Calculated properties

crystal, space group, system, functional, remark, result, measured
PmBO₃, "Pnma, No. 62", -, r2SCAN, -, formation energy per atom -3.32 eV per atom, -
Hf₃C₂Sb₂, "R-3m, No. 166", "(0001) surface, slab: large", RPBE, -, E_ads(H) from RPBE 1.13 eV; energy of adsorption of OH (GGA-RPBE) 1.66 eV; difference in adsorption energy (H minus OH) calculated with the RPBE functional -0.53 eV, -
ordered PbSe₀.₂₅S₀.₇₅, "Pm-3m, No. 221", -, r²SCAN+rVV10, -, volume per atom 26.9 Å3/atom, -
ordered In₀.₂₅Ga₀.₇₅, "I-42d, No. 122", -, r²SCAN+rVV10, -, formation energy per atom 0.10 eV per atom, -
Sn₄Ag₃Li₅O₁₂, "C2/m, No. 12", -, HSE06, -, theoretical bandgap energy 2.86 eV, -
LiY8Cu3P4O8, Aem2, -, "the study of doping limits (r²SCAN, against HSE06's band edges)", -, n-type doping limit below the conduction band minimum 1.43 eV; VBM-referenced Fermi energy at the hole-doping limit -1.30 eV, -
Hf3N4, R-3m, -, HSE06, -, theoretical E_g (direct) 2.68 eV; theoretical band gap with SOC 2.33 eV, "Hf3N4 (I-43d): band gap 1.8 eV (at an unstated temperature, by x-ray absorption and emission); Hf3N4 (cubic Th3P4 type, I-43d): band gap 1.8 eV (nearly direct; spectroscopy combined with theory, soft X-ray spectroscopy)"
AlLiKRbAs₂, "Cmce, No. 64", (010) surface, r²SCAN+rVV10, -, semi-local DFT electron affinity (EA) -0.25 eV; VBM depth below vacuum (semi-local functional) 1.73 eV, -
K2Ba2(O2)3, C2/m, -, HSEsol, -, volume per atom 16.8 Å3/atom, -
Al₃Ru₄Ge, "Pmmm, No. 47", -, r2SCAN, -, formation energy per atom -0.63 eV per atom, -
Ag3VO4, C2/c, (10-1) surface, r2SCAN, -, surface formation energy 0.46 J m⁻², -
Zn₂YNaS₄, "P-3m1, No. 164", (01-12) surface, r²SCAN+rVV10, -, VBM depth below vacuum 5.37 eV, -
Ag₃₂TlLi₇F₄₀, "P1, No. 1", -, r2SCAN, -, crystallographic density D_x 7.03 g/cm^3; decomposition energy ΔE_d (compound minus competing phases) 28 meV/atom; cohesive energy E_c 3.26 eV per atom, -
CsBiTe2, P-3m1, -, HSE06, -, theoretical E_g (direct) 1.80 eV; theoretical band gap with SOC 0.74 eV, -
Fe₈TaSc₃, "P-4m2, No. 115", (101) surface, r2SCAN, -, surface formation energy 2.36 J m⁻², -
Ti₃MnN₄, "Pm-3m, No. 221", -, r2SCAN, -, crystallographic density D_x 5.60 g/cm^3; decomposition energy ΔE_d (compound minus competing phases) 5 meV/atom; cohesive energy E_c 6.16 eV per atom; total density of states (TDOS) at E_F 0.38 per eV per atom, -
Ga₃PtNi₂, "P2₁2₁2₁, No. 19", "(010) surface, spin polarization neglected", r2SCAN, -, surface formation energy 1.38 J m⁻², -
orthorhombic HfSrO₃, "Pnma, No. 62", -, HSE06, -, theoretical E_g (direct) 5.85 eV; theoretical band gap with SOC 5.75 eV, "HfSrO3 (Pnma): band gap 6.1 eV (film, spectroscopic ellipsometry)"
MnVP, "Pnma, No. 62", (112) surface, r2SCAN, -, work function 4.19 eV, -
Y4ZrNi25, Cmmm, -, r2SCAN, -, highest magnetic moment on any atom 0.52 μB; saturation magnetic polarisation J_s 0.27 T; absolute DOS spin polarization at E_F 48 %; min(E_non-FM) − E_FM 8 meV per magnetic atom, -
YPb₂SbO₆, "P2/c, No. 13", -, r2SCAN, -, crystallographic density D_x 8.26 g/cm^3; decomposition energy ΔE_d (compound minus competing phases) 12 meV/atom; cohesive energy E_c 4.98 eV per atom, -
GdTiNbO6, P21/c, -, HSE06, -, theoretical E_g (direct) 5.15 eV; crystallographic density D_x 5.56 g/cm^3; decomposition energy ΔE_d (compound minus competing phases) 11 meV/atom, -
ordered MgTe₀.₂Se₀.₆S₀.₂, "P2₁, No. 4", (10-1) surface, r2SCAN, -, VBM depth below vacuum 6.39 eV, -
InBi₃S₆, "P2₁/m, No. 11", anion: S, r²SCAN+rVV10, -, hydrolysis reaction energy ΔE for H₂S generation 0.04 eV per H₂O, -
Bi₂CaSe₄, "R-3m, No. 166", -, r²SCAN+rVV10, -, volume per atom 28.3 Å3/atom, -
Cu₂SiTe₃, "Cc, No. 9", interstitial hydrogen atom, the study of a defect in HSE06 (with r²SCAN's lattice and size correction), -, "E_f(H_i⁺, E_F = E_VBM) from HSE06 referenced to H₂(g) 1.60 eV", -
Cr₃H₃SiCO₆, "P-3, No. 147", -, r²SCAN+U+rVV10, -, volume per atom 10.6 Å3/atom, -
AlMgCs₂Ge₂, "P-4m2, No. 115", -, r2SCAN, -, formation energy per atom -0.21 eV per atom, -
In₁₄Mg₉GeS₃₂, "P1, No. 1", -, r2SCAN, -, shear modulus 27 GPa; E-modulus 72 GPa, -
Ir₃O₇, "P2₁/c, No. 14", -, r2SCAN, the magnetic order is undecided, highest magnetic moment on any atom 0.10 μB; saturation magnetic polarisation J_s 0.00 T; absolute DOS spin polarization at E_F 5 %; min(E_non-FM) − E_FM 1 meV per magnetic atom, -
MgTl₂O₄, "P4₁22, No. 91", interstitial copper atom, r2SCAN, may include the filling of a band, interstitial copper binding energy -0.92 eV, -
(CH₄)(S₈)₂, "P-4, No. 81", -, r²SCAN+rVV10, -, theoretical bandgap energy 2.52 eV, -